Calculated properties

When rhombohedral Sn3MoS8 [R-3m, #166] is calculated with PET-MAD-S 1.6 (machine-learned potential), the V/N is 24 Å³/atom.

When bismuthinite (Bi2S3) [Pnma] (-2.4% biaxial strain in the (001) plane) is calculated with r²SCAN+D3(BJ), the V/N is 24 Å³/atom. Measurements on unstrained Bi2S3 (Pnma) find a volume of 25.11 Å³/atom (diffraction).

When orthorhombic NiPdMnFe [Pmmm, #47] is calculated with PBEsol, the V/N is 12 Å³/atom.

When trigonal LaYO3 (lanthanum yttrium oxide) [P3m1, #156] (at a pressure of 7.5 GPa) is calculated with PET-MAD-S 1.6 (machine-learned potential), the V/N is 14 Å³/atom.

We ran MACE-MPA-0 (machine-learned potential) on K2NiF4-type CoLa2O4 and found that its V/N is 14 Å³/atom. In the lab, CoLa2O4 (Cmce) shows a volume of 13.50 Å³/atom (diffraction).

When tetragonal MnAgSrAs2 [I-4m2, #119] is calculated with SevenNet-0 (machine-learned potential), the V/N is 23 Å³/atom.

When Zn4Se2STe [Pm] (-0.75% biaxial strain in the (010) plane) is calculated with PBEsol, the V/N is 23 Å³/atom.

We ran MACE-MPA-0 (machine-learned potential) on orthorhombic TaPb2ScO6 [Pmm2, #25] (under uniaxial strain of +2% in the [001] direction) and found that its V/N is 14 Å³/atom.

We ran PBEsol on tetragonal AgZr2 [I4/mmm, #139] and found that its V/N is 21 Å³/atom. Experiment gives it a volume of 21.08 Å³/atom (diffraction).

When orthorhombic NbTa2Si6 [C222, #21] is calculated with PET-OMAD-S (machine-learned potential), the V/N is 14 Å³/atom.

We ran MACE-MPA-0 (machine-learned potential) on hexagonal Zn5La [P6/mmm, #191] and found that its V/N is 18 Å³/atom. Experimentally, it has a volume of 18.36 Å³/atom (296 K, diffraction).

We ran PBE on GeSiO4 [C2] and found that its V/N is 16 Å³/atom.

When monoclinic WGeSn [C2/m, #12] is calculated with r²SCAN, the V/N is 17 Å³/atom.

When trigonal ordered Ge0.75Si0.25 [P3m1, #156] (under uniaxial strain of +1.2% in the [11-20] direction) is calculated with Tersoff (force field), the V/N is 22 Å³/atom.

When monoclinic ordered Hf0.25Ti0.75O2 [Cm, #8] (-1.2% (001) biaxial strain) is calculated with PBEsol, the V/N is 12 Å³/atom.

When L12 TiPt3 [Pm-3m] is calculated with r²SCAN, the V/N is 15 Å³/atom. As measured, TiPt3 (Pm-3m) has a volume of 14.80 Å³/atom (diffraction).